{"formula": "orthorhombic ZnGeN2", "sg": "Pna21", "case": "(100) surface, 13.8 Å film", "xc": "HSE06@PBE", "IP [eV]": 6.43}
{"formula": "monoclinic Sb4SeS3I4", "sg": "Pm", "xc": "PBE+D3(BJ)", "mean atomic volume [Å³/atom]": 29.3}
{"formula": "tetragonal CuSnO2", "sg": "P4mm", "case": "free-standing 2D crystal, 1 monolayer", "xc": "PBE+D3(BJ)", "electron work function [eV]": 5.06}
{"formula": "rhombohedral ordered Cd0.5Mg0.25Zn0.25SnO3", "sg": "R3", "xc": "PBE+D3(BJ)", "formation energy per atom [eV atom⁻¹]": -1.53}
{"formula": "trigonal ordered Ga0.75Al0.25P", "sg": "P3m1", "case": "neutral vacancy on the P sublattice (V_P) (site 2 of 4), 32-site supercell", "xc": "PBE", "remark": "doubtful", "total spin moment per cell [μ_B]": 0.218, "maximum local spin moment [μ_B]": 0.028}
{"formula": "trigonal ordered Mg0.75Hg0.25S0.25Te0.75", "sg": "P3m1", "case": "(11-20) facet, 8.9 Å thick film", "xc": "HSE06@PBE", "calculated E_gap [eV]": 2.44}
{"formula": "trigonal ordered Hg0.5Zn0.5S0.5Se0.5", "sg": "P3m1", "xc": "PBEsol", "mean atomic volume [Å³/atom]": 23.7}
{"formula": "trigonal ordered Cd0.5Hg0.5BeS2", "sg": "P3m1", "case": "(11-20) facet, 9.3 Å thick film", "xc": "PBEsol", "IP [eV]": 5.64}
{"formula": "trigonal ordered Cd0.5Zn0.5Se", "sg": "P3m1", "case": "(11-20) facet, 4.2 Å thick film", "xc": "PBE0@PBE", "IP [eV]": 7.06}
{"formula": "triclinic ZnIn3Al6", "sg": "P1", "xc": "PBEsol", "remark": "doubtful: the cell and its end members may not have kept one structure", "ΔH_mix relative to Zn2Al3 (C2/m) and In2Al3 (C2/m) [meV per atom]": 12.76}
{"formula": "HfZr5N6", "sg": "P-1", "case": "Ti substituting for Zr (site 2 of 3), 1 in 10", "xc": "PBEsol", "cell length a [angstrom]": 3.196, "lattice parameter b [angstrom]": 5.538, "cell parameter along the c axis [angstrom]": 8.452, "average distance from the impurity site to the 6 nearest atoms [angstrom]": 2.223, "volume change per atom [%]": -1.540}
{"formula": "SnGe3S4", "sg": "Pm", "xc": "HSE06@PBE", "calculated largest spacing between adjacent energy levels near the Fermi level [eV]": 1.404, "calculated E_LUMO − E_HOMO [eV]": 1.404, "measured": "Ge0.75Sn0.25S (Pnma): band gap 1.4 eV (nanostructure, diffuse reflectance)"}